Calculated properties

Q: What does r2SCAN+rVV10 give for Rb₂PaS₃ (#12)?
A: The CBM effective mass is 7.40 m_0.

Q: What does r2SCAN+rVV10 give for Rb₂HgSnTe₄ (#121)?
A: The splitting of the top two valence bands is 0.00 eV.

Q: What does r2SCAN give for TlPbGaF6 (P312)?
A: The energy above hull (E_hull) is 65 meV atom⁻¹, the cohesive energy Ec is 3.99 eV/atom, the crystal density is 5.83 g/cm3 and the heat of formation with spin-orbit effects included is -2.482 eV/atom.

Task: estimate the r2SCAN result for FeCo₃Pt₄ (#51).
Answer: μ_Fe 3.35 μB

Task: estimate the r2SCAN result for Sc₄InGaC₂ (#187).
Answer: interband contribution to ε2 at 3 eV 8.6 and interband contribution to ε2 at 5 eV 8.4

Task: estimate the r2SCAN+rVV10 result for LaNpO₂I₂ (#99).
Answer: net magnetic moment μ 0.00 μB/atom

Task: estimate the r2SCAN result for AcPdRuO6 (P-31c).
Answer: net magnetic moment μ 0.00 μB/atom

Q: What does HSE06 give for strontium nitride iodide (Sr₂NI) (#166)?
A: The calculated VBM–CBM gap is 2.84 eV.

Task: estimate the HSE06 result for Ca₂(CN₂)Cl₂ (#12).
Answer: calculated smallest direct band-gap energy Eg,dir 6.13 eV and calculated band gap in the presence of spin-orbit coupling 6.00 eV

Task: estimate the r2SCAN result for HfMnRuPt (#216).
Answer: absorption cross section per particle volume (C_abs/V) for a small sphere immersed in water, 400 to 700 nm 13 μm²/μm³ and absorption cross section per particle volume (C_abs/V) for a small sphere immersed in water, 700 to 1350 nm 5.0 μm²/μm³

Q: What does r2SCAN with spin–orbit coupling give for Cs₂SnI₂Br₄ (#139)?
A: The r2SCAN band gap with spin-orbit coupling is 0.81 eV.
Measurements on Cs2SnI2Br4 (alloy, Fm-3m) find a band gap of 1.63 eV (film, from diffuse reflectance spectra).

Q: What does r2SCAN+U give for Na₂InNpCl₆ (#146)?
A: The magnitude of the Np spin magnetic moment with spin-orbit coupling is 3.58 μB and the total spin moment (SOC included) is 3.88 μB per formula unit.